At the r2SCAN level, MgSiAsP (I212121) (1 + 1 superlattice) shows a conduction-band effective mass of 0.34 m₀.
At the TM level, CrFeIr2 (P2/m) (2 + 2 superlattice) (remark: doubtful: it includes the strain energy of another functional's geometry) shows a ΔEf of -0.11 eV atom⁻¹.
According to TM, UBiTe (P4/nmm) has a N(E) within ~0.4 eV of EF of 1.137 states/eV per atom, a spin polarization ratio near the Fermi energy of 78.70 % and a maximum spin magnetic moment on a single atom of 2.583 Bohr magnetons.
According to r2SCAN, ordered TaMo1.5W1.5 (Pmmn) (2 + 2 superlattice) has a ΔEf of -0.10 eV atom⁻¹.
At the r2SCAN level, Fe4InGa (P-3m1) (1 + 1 superlattice) shows a volume of 13.6 Å³ per atom.
According to HSE06, TmAl3 (Pm-3m) has a calculated E_gap of 0.00 eV.
At the r2SCAN level, Sb3TeS (P2/c) (2 + 2 superlattice) shows a calculated E_gap of 0.00 eV.
At the r2SCAN level, a sheet of Ga2TeSe (two layers, turned 180°, Se over a hollow) shows a calculated minimum direct band gap of 1.383 eV.
At the HSEsol level, SrPtSnSiGe (P4mm) (1 + 1 superlattice) shows a calculated E_gap of 0.00 eV.
According to r2SCAN, Ba2Au2In (Immm) has a N(E) within ~0.4 eV of EF of 0.588 states/eV per atom.
According to HSE06, ordered Sc2MnFeSi1.5Ge0.5 (Pm) (4 + 4 superlattice) (remark: doubtful: it includes the strain energy of another functional's geometry) has a ΔEf of -0.61 eV atom⁻¹.
According to WC, SrNiSnGe2 (I4mm) (remark: doubtful: it includes the strain energy of another functional's geometry) has a ΔEf of -0.48 eV atom⁻¹.
At the HSE06 level, Cu2ScAlO4 (R-3m) (1 + 1 superlattice) shows a calculated E_gap of 3.38 eV.
According to PBEsol, Zr6CdIn (F4132) (2 + 2 superlattice) has a volume of 21.4 Å³ per atom.
At the r2SCAN level, HfZrTi2Ir2 (Imm2) (1 + 1 superlattice) shows a N(E) within ~0.4 eV of EF of 0.685 states/eV per atom.
At the HSE06 level, cubic CaTiO3 (Pm-3m) shows a volume of 11.4 Å³ per atom. Measurements on CaTiO3 (Pnma) find a volume of 11.17 Å³/atom (298 K, diffraction).